{"compound": "NpPrLi2O2Se2", "space_group": "P4mm, no. 99", "method": "HSE", "remark": "4f levels left out", "computed lowest direct bandgap [eV]": 2.23}
{"compound": "orthorhombic Nb2Bi2SrO9", "method": "HSE", "computed lowest direct bandgap [eV]": 3.64, "computed E_gap with SO coupling [eV]": 3.67, "computed minimum direct band gap with spin-orbit coupling [eV]": 3.67, "experimental value": "band gap 3.43 eV (powder, UV-visible absorption edge)"}